At the optB88-vdW level, tetragonal AlGe₄Hf₂ (P-4m2) shows a density of states N(E) averaged over approximately EF ± 0.4 eV of 0.277 states/eV per atom.
At the PET-OMat-S (machine-learned potential) level, ScTiPd2 (P4/mmm) (remark: without LO-TO splitting) shows a maximum zone-center phonon frequency (no LO-TO splitting) of 238 cm⁻¹.
At the DFT-HSE06 level, a Cd atom occupying a Ca lattice site (Cd_Ca) in tetragonal CaGe₂PtSi (I4mm) (1 in 5) shows a density of states N(E) averaged over approximately EF ± 0.4 eV of 0.262 states/eV per atom.
Experiment gives AgAl (R-3m) a volume of 17.18 Å³/atom (diffraction). At the r²SCAN+rVV10 level, cubic AgAl (Pm-3m) shows an average volume per atom of 16.2 Å³/atom.
According to DFT-r2SCAN, the neutral Rh vacancy (V_Rh) (site 3 of 3) in tetragonal Ga₄IrLa₂Rh₃ (P-4m2) (30-atom cell, from the pure elements) has an energy of formation of 1.86 eV.
At the r²SCAN+D3(BJ)+SOC level, Ga substituting for B in LaOs2B2 (Fddd) (1 in 12) shows a density of states N(E) averaged over approximately EF ± 0.4 eV of 0.446 states/eV per atom.
At the r²SCANh level, tetragonal Ge₄SSeSn₄Te₆ (I4mm) shows a theoretical E_gap of 0.65 eV.
At the DFT-r2SCAN level, the (100) face of tetragonal AlHf₂ (I4/mcm) (10.1 Å film) shows a density of states N(E) averaged over approximately EF ± 0.2 eV of 0.761 states/eV per atom.